DFT results

PET-MAD-S 1.6 (machine-learned potential) run on HfZr2TiO8 (space group Pm, #6), uniaxial strain ∥ [001]: -1% finished: energy relative to the unstrained cell = 0.141 meV/atom, uniaxial stress, positive in tension = -0.362 GPa
DFT (LDA) run on NaFeN (space group P63mc), +1% biaxial strain in the (10-10) plane finished: calculated band gap = 0.25 eV
DFT-PBE run on RbLaS2 (space group R-3m, #166), ε_biax = +1% in the (0001) plane finished: lowest optical phonon at the zone centre (negative if imaginary) = 62.68 cm⁻¹
GW (G₀W₀@PBE) run on hexagonal diamond Si finished: calculated smallest direct gap = 1.593 eV [lab value: Si (Fd-3m): smallest direct gap = 3.5 eV (298 K, at zone centre)]
DFT-PBE run on AuInSeTe (space group R3m, #160), +2.4% strain along [0001], no Poisson relaxation finished: density of states within about 0.2 eV of the Fermi level = 0.209 states/eV per atom, mean Fermi velocity = 4.280 10⁵ m/s
DFT-PBE run on zinc-blende ZnSe (space group F-43m) finished: volume = 23.5 Å³/atom [lab value: volume = 22.76 Å³/atom (diffraction)]
DFT (r2SCAN) run on Si2CGe (space group R3m) finished: formation energy = 0.34 eV/atom
rigid-ion Morse (force field) run on CaZrO3 (space group Cm, #8) finished: volume = 13.4 Å³/atom [lab value: CaZrO3 (Pm-3m): volume = 12.99 Å³/atom (diffraction)]
DFT-PBEsol run on half-Heusler TiCoSb (space group F-43m, #216), uniaxial strain ∥ [110]: +1.2% finished: energy relative to the unstrained cell = 1.463 meV/atom, uniaxial stress, positive in tension = 2.387 GPa
DFT (r2SCAN) run on WGe2O6 (space group C222) finished: density of states within about 0.2 eV of the Fermi level = 0.189 states/eV per atom
DFT (r2SCAN) run on defect chalcopyrite CdGa2Se4 (space group I-4), +1% biaxial strain in the (110) plane finished: lattice constant c = 10.92 Å, density = 5.092 g/cm³, mean distance to the nearest neighbour = 2.460 Å, shortest distance from Cd to its first shell of neighbours = 2.662 Å, longest distance from Cd to its first shell of neighbours = 2.671 Å, strain normal to the (110) plane = -0.691 % [lab value: unstrained CdGa2Se4 (I-4): a = 5.743, c = 10.756 Å (structure refinement); unstrained CdGa2Se4 (defect chalcopyrite, I-4): density = 5.32 g/cm³]
DFT-PBEsol run on RhAuPb4 (space group I422), +0.8% uniaxial strain along [110] finished: density of states within about 0.2 eV of the Fermi level = 0.519 states/eV per atom, energy relative to the unstrained cell = 0.265 meV/atom, uniaxial stress, positive in tension = 0.480 GPa
PET-OMAD-S (machine-learned potential) run on AsSbSeTe2, isolated sheet finished: formation energy = -0.10 eV/atom
PET-OMat-S+D3(BJ) (machine-learned potential) run on WMoS4 (space group P-6m2, #187), ε_biax = +2% in the (0001) plane finished: volume = 18.1 Å³/atom
DFT-PBEsol run on Mg3PAs (space group Pmm2, #25), ε_biax = -1.5% in the (010) plane finished: lattice constant a = 4.168 Å, lattice constant b = 4.370 Å, lattice constant c = 6.106 Å, density = 2.670 g/cm³, mean distance to the nearest neighbour = 2.589 Å, shortest distance from As to its first shell of neighbours = 2.639 Å
DFT (r2SCAN) run on ZrTiCo2Si4 (space group Pm, #6), ε_biax = +3% in the (100) plane finished: volume = 13.9 Å³/atom
DFT-PBE run on BaSrTi2O6 (space group P4/mmm, #123), +2.4% equibiaxial strain in (100), other strain components zero (remark: doubtful) finished: hole mass (harmonic mean over directions) = 1.216 m_e, energy relative to the unstrained cell = 15.80 meV/atom
DFT (LDA) run on Li5TaO5 (space group C2/m, #12) (remark: without LO-TO splitting) finished: highest zone-center phonon = 761 cm-1
SevenNet-l3i5 (machine-learned potential) run on Sn4GeSiO8 (space group P3m1, #156) finished: volume = 16.9 Å³/atom
CHGNet 0.3.0 (machine-learned potential) run on MnFe4 (space group I4/mmm, #139), ε_biax = -1% in the (001) plane finished: volume = 10.7 Å³/atom
DFT-PBEsol run on Ti3NiSi4 (space group Pm, #6), at 7.5 gigapascals finished: density of states at the Fermi level = 0.484 states/eV per atom
r2SCAN+SOC run on MoRu9 (space group P-6m2, #187) finished: density of states within about 0.2 eV of the Fermi level = 0.823 states/eV per atom
DFT-PBE run on ZrTiO4 (space group Pmma), -3% biaxial strain in the (001) plane finished: energy relative to the unstrained cell = 18.57 meV/atom, mean in-plane stress, positive in tension = -7.535 GPa
GLLB-SC run on Ge3Si3N8 (space group P31c) finished: hole mass (harmonic mean over directions) = 1.617 m_e